Simulation summary

Within EAM (force field), tetragonal Fe1 Ni9 Pt2 [P4/mmm, tetragonal] (uniaxial strain ∥ [001]: +1%) is found to have an atomic volume of 11 A^3/atom.
hexagonal Ge3 Sn1 [P-6m2, hexagonal] was studied in DFT (PBE), where its atomic volume equals 27 A^3/atom.
Li2Be2CS [P4mm] was studied in DFT (PBE), where its atomic volume equals 10 A^3/atom.
Within GFN1-xTB (tight binding), CuPt-ordered GaAlAs$_{2}$ [R3m, rhombohedral] is found to have an atomic volume of 23 A^3/atom.
HfSi2GeO8 [Pm] was studied in SevenNet-l3i5 (machine-learned potential), where its atomic volume equals 14 A^3/atom.
tetragonal As1 In2 P1 [P-4m2, tetragonal] (under 1 GPa pressure) was studied in GFN1-xTB (tight binding), where its atomic volume equals 27 A^3/atom.
tetragonal La2 O6 Pb1 Ti1 [P4/mmm, tetragonal] was studied in r2SCAN meta-GGA, where its atomic volume equals 14 A^3/atom.
Within r2SCAN+rVV10, cubic La1 Zn1 [Pm-3m, cubic] is found to have an atomic volume of 26 A^3/atom. Measurements on it find a volume of 26.37 Å³/atom (diffraction).
AuCuSnBi [P2/m] (+1.6% uniaxial strain along [010]) was studied in DFT (PBE), where its atomic volume equals 23 A^3/atom.
ZrNbN2 [P4/mmm] (+2.4% biaxial strain in the (001) plane) was studied in r2SCAN meta-GGA, where its atomic volume equals 12 A^3/atom.
trigonal Li2 N2 Sn1 [P-3m1, trigonal] (uniaxial strain ∥ [0001]: +1%) was studied in PBE+D3, where its atomic volume equals 10 A^3/atom.
Within rSCAN, trigonal Ge3 Nb1 Ta2 [P-3m1, trigonal] is found to have an atomic volume of 18 A^3/atom.
orthorhombic B1 Co1 Fe1 [Ima2, orthorhombic] was studied in MACE-MPA-0 (machine-learned potential), where its atomic volume equals 9 A^3/atom.
Within PET-OMAD-S (machine-learned potential), fluorite-type CuAl2 [Fm-3m] is found to have an atomic volume of 16 A^3/atom. In the lab, CuAl2 (I4/mcm) shows a volume of 14.96 Å³/atom (diffraction).
Within DFT (PBE), orthorhombic Al1 N1 Zr3 [Cmcm, orthorhombic] (-1.5% (001) biaxial strain) is found to have an atomic volume of 17 A^3/atom.
monoclinic Ag1 Cu1 Pd1 Sn1 [Pm, monoclinic] (+2.4% (100) biaxial strain) was studied in SevenNet-0 (machine-learned potential), where its atomic volume equals 17 A^3/atom.